First-principles data

[HSE06] alpha-MnTe (P63/mmc): theoretical band gap E_g = 1.4 eV; vs experimental value: band gap = 1.3 eV (approximate)
[r2SCAN] LiInS₂ (Pm): E_f = -1.1 eV atom⁻¹
[r2SCAN] LuPdAl (Pnma): net spin moment = 0.0 μB per atom
[PBE force theorem] Na2FeF4 (Cmmm), transition: Curie: Curie-Weiss temperature Θ_CW from force-theorem exchange parameters = 14 K
[HSE06] Bi₂OS₂ (P4/nmm): theoretical band gap E_g = 1.3 eV; vs experimental value: band gap = 0.99 eV (tetragonal layered, CeOBiS2 type, powder, diffuse reflectance)
[r2SCAN] Ta₂Co₂In (P4/mbm): E_f = -0.1 eV atom⁻¹
[r2SCAN+D4] AsOCl3 (P21/m): calculated density = 2.43 g/cm³
[HSE06+D3] LiAuS (Cmcm): cell volume per atom = 18 Å³ per atom; vs experimental value: LiAuS (Fddd): volume = 18.69 Å³/atom (153 K, diffraction)
[r2SCAN+U] CaMoO3 (P21/c): E_f = -2.6 eV atom⁻¹; vs experimental value: CaMoO3 (Pnma): formation enthalpy = -296 kcal/mol (298 K)
[an independent-particle absorption spectrum (r2SCAN+rVV10, shifted to HSE06's gap)] K₂PtP₂ (Cmcm), gap: HSE06, wavelength: 589, thickness: 500: theoretical absorption onset relative to the band gap = 0.19 eV, spread in the absorption edge across light polarizations = 0.67 eV, α(589 nm) = 24.88 per μm, photovoltaic efficiency limit for an absorber thickness of 500 nm = 27.8 %, index of refraction at 589 nm = 3.23, Δn(589 nm) = 0.862
[r2SCAN] Rb₂BiO₃ (Cm): E_f = -1.4 eV atom⁻¹
[r2SCAN] HoTiSi (P4/nmm) (remark: 4f moments left out): largest atom-resolved magnetic moment = 0.67 μB, magnetization = 0.09 T, absolute value of the spin polarization at E_F = 29 %, E(lowest non-FM order) − E(FM) = 30 meV per magnetic atom; vs experimental value: ordered moment = 9.4 μB (for Ho, 2 K, neutron powder diffraction)
[r2SCAN] ε-HfH₂ (I4/mmm): E_f = -0.5 eV atom⁻¹; vs experimental value: formation enthalpy = -133 kJ/mol (298 K)
[r2SCAN] NaOsSiO₆ (P312): largest atom-resolved magnetic moment = 0.38 μB, magnetization = 0.00 T, E(lowest non-FM order) − E(FM) = -12 meV per magnetic atom
[r2SCAN] Na₂CuSbS₄ (I-42m): net spin moment = 0.0 μB per atom
[r2SCAN] Hf2WO6 (Cmmm): calculated density = 9.64 g/cm³, cohesive energy (E_coh) = 7.28 eV atom⁻¹, Fermi-level density of states = 0.053 per eV per atom
[r2SCAN+rVV10] Cs₂AsBrCl₄ (Cm): E_f = -1.6 eV atom⁻¹
[r2SCAN] BaAuP (P-6m2): theoretical band gap E_g = 0.0 eV
[HSE06] CrSbO₃ (R-3): theoretical band gap E_g = 3.8 eV
[r2SCAN] Cs₂CrO₄ (C2/m): calculated density = 4.20 g/cm³, energy above the lowest-energy combination of other phases = 27 meV/atom, cohesive energy (E_coh) = 4.46 eV atom⁻¹; vs experimental value: Cs2CrO4 (phase not stated): density = 4.237 g/cm³ (orthorhombic)
[r2SCAN+rVV10] paraelectric SbSI (Pnma): calculated density = 5.17 g/cm³, energy above the lowest-energy combination of other phases = -39 meV/atom, cohesive energy (E_coh) = 2.82 eV atom⁻¹; vs experimental value: density = 5.33 g/cm³ (308 K, X-ray)
[r2SCAN] Li2TcF6 (P-31m): net spin moment = 0.0 μB per atom
[r2SCAN+rVV10] HfI₂Br₂ (P2/c): E_f = -1.3 eV atom⁻¹
[r2SCAN+U] FeClF₂ (Cc): calculated density = 3.47 g/cm³
[r2SCAN+U+rVV10] MoO₃ (Pm): cell volume per atom = 13 Å³ per atom; vs experimental value: MoO3 (Pnma): volume = 12.68 Å³/atom (diffraction)
[r2SCAN] picotpaulite (TlFe₂S₃): cell volume per atom = 23 Å³ per atom; vs experimental value: volume = 22.03 Å³/atom (diffraction)
[r2SCAN] ThMnCoGa2 (Imm2): E_f = -0.4 eV atom⁻¹
[r2SCAN] LaIrSb (Pnma): calculated density = 10.73 g/cm³, energy above the lowest-energy combination of other phases = 42 meV/atom, cohesive energy (E_coh) = 5.52 eV atom⁻¹, Fermi-level density of states = 0.57 per eV per atom
[r2SCAN] CaFeAs₂ (P-1): cell volume per atom = 20 Å³ per atom
[PBEsol] NdSbTe (P4/nmm): Allen–Dynes logarithmic average frequency = 11.1 meV, λ⟨ω²⟩ = 40 meV²
[r2SCAN] kesterite Cu₂MnSnSe₄: E_f = -0.5 eV atom⁻¹
[r2SCAN] K₂OsTaO₆ (P4/mmm): cell volume per atom = 12 Å³ per atom